Simulation summary

At the PBEsol level, As on the Te site (6-fold site) in a sheet of scandium sesquitelluride (8.33% As) shows an E_vac − EF of 5.6 eV. According to LDA, carborundum(10-10) in P63/mmc, hexagonal (7.4 Å film) has an E_vac − EF of 6.2 eV. When SiC (6H, P63mc) is measured, the work function is 4.7 eV (300 K, n-type). At the LDA level, orthorhombic nickel monogermanide(100) (10.6 Å film) shows an E_vac − EF of 4.7 eV. According to PBE, copper(001) in Fm-3m, cubic (5.3 Å film) has an E_vac − EF of 4.6 eV. In experiments on it, the work function is 4.59 eV (fcc, single crystal, (001) face). At the LDA level, ordered TaAs0.5P0.5(010) in Imm2, orthorhombic (6.8 Å film) shows an E_vac − EF of 4.8 eV. According to r2SCAN, PdNiGe2(110) in Pmm2, orthorhombic (9.7 Å film) has an E_vac − EF of 4.7 eV. According to LDA, the (010) surface of LiMg2Sn in Cm (9.7 Å film) has an E_vac − EF of 3.4 eV. According to LDA, a sheet of TiS2 in P-3m1 (3 layers) has an E_vac − EF of 6.0 eV. At the PBE level, B11 TiCu(110) (6.6 Å film) shows an E_vac − EF of 4.3 eV. At the LDA level, Ni3Ga2Sn2(001) in C2/m, monoclinic (9.8 Å film) shows an E_vac − EF of 4.5 eV. According to LDA, Co5Ni(001) in P2/m, monoclinic (6.0 Å film) has an E_vac − EF of 5.2 eV. At the PBEsol level, HfTaC2(11-20) in R-3m, rhombohedral (6.4 Å film) shows an E_vac − EF of 3.8 eV. At the PBE+D3(BJ) level, a sheet of SbTaSe4 in Cm (2 layers) shows an E_vac − EF of 5.4 eV. According to optB88-vdW, an isolated sheet of 3R-niobium disulphide in R3m, rhombohedral (3 layers) has an E_vac − EF of 6.4 eV. According to PBEsol, Ti2TaAl3(110) in Pmmm, orthorhombic (6.9 Å film) has an E_vac − EF of 4.5 eV. At the PBE level, WGeSi(110) in P4/mmm, tetragonal (4.6 Å film) shows an E_vac − EF of 4.6 eV. According to rVV10, orthorhombic iridium monosilicide(001) (12.5 Å film) has an E_vac − EF of 5.0 eV. In experiments on IrSi (Pnma), the work function is 5.08 eV (photoemission in UHV). At the AM05 level, PtPdSi2(100) in Pmn21, orthorhombic (8.8 Å film) shows an E_vac − EF of 4.8 eV. At the PBEsol level, HfMoN2(100) in Pnnm, orthorhombic (7.5 Å film) shows an E_vac − EF of 4.2 eV. At the optB88-vdW level, an isolated sheet of tantalum(IV) selenide in P63/mmc, hexagonal (2 layers) shows an E_vac − EF of 5.6 eV. In experiments on TaSe2 (P63/mmc), the work function is 5.5 eV (film, 4 layers, in-situ ultraviolet photoemission). At the optB86b-vdW level, CaCo2Ge2(101) in I4/mmm, tetragonal (11.1 Å film) shows an E_vac − EF of 4.5 eV. At the PBE level, the (110) surface of TiRu2Cu in P4/mmm (6.5 Å film) shows an E_vac − EF of 4.5 eV. According to PBE, HfWN2(11-20) in P-6m2, hexagonal (8.8 Å film) has an E_vac − EF of 4.2 eV. According to PBE, NbPdSi(001) in Pnma, orthorhombic (14.8 Å film) has an E_vac − EF of 4.2 eV. According to r2SCAN, the (10-10) surface of HfTa2O6 in P-3m1 (9.4 Å film) has an E_vac − EF of 4.2 eV. According to PBE, RhCoAs(010) in Pnma, orthorhombic (7.6 Å film) has an E_vac − EF of 4.8 eV. According to PBE+SOC, a (0001) film of K (about 8 Å thick, with Rb for the outermost K) has an E_vac − EF of 2.3 eV. According to PBE, AuCoAs2(10-10) in P-3m1, trigonal (10.0 Å film) has an E_vac − EF of 4.7 eV. At the PBE level, the (001) surface of rock-salt NbC in Fm-3m (11.2 Å film) shows an E_vac − EF of 3.7 eV. In the lab, NbC (Fm-3m) shows a work function of 3.8 eV. At the PBE+D3(BJ) level, a sheet of IrTe2 in P-3m1 (3 layers) shows an E_vac − EF of 4.9 eV. In experiments on IrTe2 (P-3m1), the work function is 5.3 eV (single crystal, (001) face, 298 K, photoemission secondary-electron edge). According to PBEsol+D3, an isolated sheet of Sn4S4Te3Se in P3m1, trigonal (2 layers) (remark: doubtful) has an E_vac − EF of 4.9 eV. According to PW91, the (001) surface of TiGeSi in C2/c (6.5 Å film) has an E_vac − EF of 3.8 eV.